GeSi3 (P-4m2), interstitial Ge / the study of a defect in DD-RSH-CAM (with r2SCAN's lattice and size correction) / donor level below the CBM (DD-RSH-CAM) 0.32 eV / min(E_T − E_V, E_C − E_T) for the deepest defect level in DD-RSH-CAM 0.32 eV
BiInS3 (#11) / HSE06 hybrid DFT / calculated minimum direct band gap 2.15 eV [measured: BiInS3 (Pnma): band gap = 1.3 eV (film, 500 nm, optical absorption)]